Computed values

zircon-type BiO4V by PET-MAD-S 1.6 (machine-learned potential) -> volume per atom 14 Å³/atom; vs measured: volume 14.63 Å³/atom (diffraction)
Sb2SeTe2 (space group Pm), atomically thin sheet, thickness of 2 layers by PBE+D3(BJ) (remark: doubtful) -> directional harmonic mean hole mass ⟨1/mh*⟩⁻¹ 0.226 m0
tsumoite (BiTe), substitutional Se on the Te site (site 2 of 3), x_Se = 16.7% by PBE+D3(BJ) -> cell length a 4.389 angstrom, lattice constant c 23.50 angstrom, average distance from the impurity site to the 3 nearest atoms 2.926 angstrom, relative change in mean atomic volume -2.457 %
CSn7 (space group P-43m) by LDA -> volume per atom 28 Å³/atom